DFT results

PBEsol on HSE06 bands + SOC predicts that r-BN (P = 3 GPa) has an electron mobility averaged over all directions at 300 K of 293.2 cm²/(V s), a μn (⊥ c, T = 300 K) of 343.6 cm²/(V s), a c-axis electron mobility μn (300 K) of 192.5 cm²/(V s), a directionally averaged hole mobility at 300 K of 137.7 cm²/(V s), a basal-plane μp at 300 K of 187.1 cm²/(V s) and a hole mobility μh along [001] at 300 K of 39.00 cm²/(V s). In experiments on BN (F-43m) at ambient pressure, the electron mobility is 825 cm²/(V s) (295 K, Hall mobility, Hall effect). In experiments on BN (cubic, F-43m), the hole mobility is 500 cm²/(V s) (300 K, p-type, acceptor concentration 5e18 cm-3). In experiments on BN (zincblende, F-43m), the electron mobility is 200 cm²/(V s) (n-type, highest achieved, donor density 6e16 cm-3). HISS gives CaAgMgSi2 [I-4m2] a lowest zone-centre optic mode frequency (negative when imaginary) of 116.9 cm^-1. HSE06+D3 predicts that HRhS2 [Pmn21] (+2% biaxial strain in the (010) plane) has a calculated direct band gap of 1.673 eV, an elastic strain energy of 7.375 meV per atom and a half-trace of the in-plane stress tensor (compression negative) of 3.744 GPa. r2SCAN gives Cs3Ag3Sb2 [R-3m] (remark: without LO-TO splitting) an ω_max(Γ) of 194 cm^-1. r2SCAN+D3(BJ)+SOC predicts that NaAgZnSnS4 [I-4] has a me* of 0.23 m0. r2SCAN predicts that NbCu3 [P4/mmm] has an enthalpy of formation of 0.05 eV per atom. r2SCAN gives CoNi2Cu3Sn6 [R-3] an enthalpy of formation of -0.05 eV per atom. r2SCAN+SOC gives TaSi [Pnma] an average volume per atom of 15.1 Å^3/atom. optB88-vdW predicts that SrPdAs [Cmcm] (remark: doubtful) has an electronic density of states near the Fermi level (within about 0.4 eV) of 0.666 states/eV per atom. N12 gives Ti2GeO [R3m] an average volume per atom of 12.4 Å^3/atom. PBEsol predicts that GaAlBN3 [Imm2] has a me* of 0.42 m0. PBEsol predicts that Ti4TaCu3 [P4/mmm] has a Hill shear modulus of 33.13 GPa, an E_Hill of 92.27 GPa, a single-crystal elastic constant C11 of 165.1 GPa, a single-crystal elastic constant C12 of 118.0 GPa, a single-crystal elastic constant C13 of 136.8 GPa and a single-crystal elastic constant C33 of 194.8 GPa.